CsBr in I4/mmm, Se substituting for Br, under -1.5% of biaxial strain in the (001) plane, 1 in 16; PBE (remark: doubtful); maximum spin magnetic moment on a single atom: 0.350 Bohr magnetons
ilmenite-type MnGeO3 in R-3; SCAN; maximum spin magnetic moment on a single atom: 4.402 Bohr magnetons [measured: ordered moment = 4.6 μB (for Mn, 4.2 K, time-of-flight neutron powder diffraction)]
CrO₂, slab model of the (001) surface, about 7 Å thick; r2SCAN+rVV10; maximum spin magnetic moment on a single atom: 2.771 Bohr magnetons
CrTi₃ZrN₅ in No. 107, (1 1 0) face, 8.6 Å film; HSE06; maximum spin magnetic moment on a single atom: 2.836 Bohr magnetons
VNbO4 in I41md, (110) surface, 9.4 Å film; r2SCAN+rVV10; maximum spin magnetic moment on a single atom: 1.462 Bohr magnetons
CoAg₃ in No. 221; RPBE; maximum spin magnetic moment on a single atom: 1.835 Bohr magnetons
In5GaAs5Sb in P3m1, neutral Ga vacancy, 48-atom cell; WC; maximum spin magnetic moment on a single atom: 0.125 Bohr magnetons
Cu₅As₂O₁₀ in No. 2; r2SCAN (remark: doubtful); maximum spin magnetic moment on a single atom: 0.655 Bohr magnetons; density of electronic states g(E) within roughly 0.4 eV on either side of the Fermi level: 0.184 states/eV per atom; electron spin polarization in an energy window around E_F: -13.77 %
cristobalite SiO₂ in No. 92, neutral missing Si atom (V(Si)), 24-atom cell; r2SCAN (remark: doubtful); maximum spin magnetic moment on a single atom: 0.821 Bohr magnetons
BiCrO₃ in No. 155; AM05+U; maximum spin magnetic moment on a single atom: 2.964 Bohr magnetons [measured: BiCrO3 (monoclinic distorted perovskite, C2/c): ordered moment = 2.55 μB (powder, for Cr, neutron diffraction)]
GaS, neutral S-on-Ga antisite (S(Ga)) in a sheet, 36-atom cell; r2SCAN+rVV10; maximum spin magnetic moment on a single atom: 0.365 Bohr magnetons
Sc2InN3 in P-3m1, neutral In vacancy, 48-atom cell; PBEsol; maximum spin magnetic moment on a single atom: 0.114 Bohr magnetons
MnSb₂F₁₂ in No. 2, two-dimensional crystal, 1 layer; r2SCAN+rVV10; maximum spin magnetic moment on a single atom: 4.245 Bohr magnetons
Pb₂CO₃Br₂ in No. 127, Br-site Se (Se(Br)) (13-fold site), 1 in 8; SCAN; maximum spin magnetic moment on a single atom: 0.407 Bohr magnetons
MnNiCl2I2 in Cm, sheet, 1 layer; LDA; maximum spin magnetic moment on a single atom: 4.425 Bohr magnetons
Ba₃NiTa₂O₉ in No. 164; rSCAN; maximum spin magnetic moment on a single atom: 1.713 Bohr magnetons